| Formula | Symmetry | Case | Functional | Result | experimental value |
|---|---|---|---|---|---|
| Ag5Ge2 | R-3m | under biaxial strain of -0.5% in the (10-10) plane | GGA-PBEsol | strain component in the direction normal to (10-10) 0.757 % | - |
| B33 ZrCu | - | under biaxial strain of -1.5% in the (100) plane | GGA-PBEsol | DOS near E_F (about ±0.2 eV) 0.957 states/eV per atom; Fermi velocity averaged over the Fermi surface 2.480 10⁵ m/s; strain-induced change in total energy 4.919 meV per atom; mean in-plane normal stress in the tension-positive convention -2.696 GPa | - |
| Mn | I4/mmm | - | CHGNet 0.3.0 (machine-learned potential) | volume 10.7 Å³ per atom | Mn (I-43m): volume 12.21 Å³/atom (298 K, diffraction) |
| ZrSrO3 | P4mm | - | PET-OMat-S (machine-learned potential) | volume 14.6 Å³ per atom | ZrSrO3 (Pnma): volume 13.79 Å³/atom (diffraction) |